formula & symmetry & system & method & remark & result & observed \\
\hline
TiSiN2O & Cc & (010) surface, 11.6 Å film & PBEsol & - & mean nearest-neighbour distance 1.698 Å; z_max − z_min of the slab's atomic positions 11.21 Å; minimum interatomic distance 1.614 Å & - \\
SiO2 & P6422 & - & PBE+D3(BJ) & - & atomic volume 13.8 Å3/atom & volume 13.23 Å³/atom (diffraction) \\
Sc2O3 & No. 167 & (0001)-oriented surface, slab thickness = 7.1 Å & PBE & - & E_vac − E_CBM 3.61 eV & - \\
TiHfSr2O6 & No. 87 & (100)-oriented surface, slab thickness = 8.4 Å & LDA+U & doubtful: it includes the strain energy of another functional's geometry & surface energy γ 1.46 J/m2 & - \\
In3PAsSb & Cm & (010) surface, 4.4 Å film & optB86b-vdW & - & E_vac − E_CBM 3.75 eV & - \\
CoRuGeSi & No. 4 & (100)-oriented surface, slab thickness = 4.6 Å & LDA & doubtful: it includes the strain energy of another functional's geometry & surface energy γ 2.36 J/m2 & - \\
Co7Hf4Ge6 & No. 229 & - & PBEsol & - & cell parameter a 7.747 Å & - \\
ZnMgO2 & No. 166 & (10-10)-oriented surface, slab thickness = 4.4 Å & PBE & - & calculated VBM–CBM gap 0.89 eV & Mg0.5Zn0.5O (alloy): band gap 4.5 eV (film, metastable solid solution) \\
PtNiGeSi & Pmn21 & - & PBE & - & density of states N(E) averaged over approximately E_F ± 0.2 eV 0.306 states/eV per atom & - \\
monoclinic ZrO2 & No. 14 & (010)-oriented surface, slab thickness = 10.4 Å & HSE06@PBE & - & calculated VBM–CBM gap 3.47 eV & bulk ZrO2 (P21/c): band gap 5.5 eV \\
ZnHgS2 & No. 156 & - & PBEsol & - & bulk modulus B 66 GPa & - \\
ZnSiCS & No. 160 & (11-20)-oriented surface, slab thickness = 9.9 Å & PBE+D3(BJ) & - & E_vac − E_CBM 3.85 eV & - \\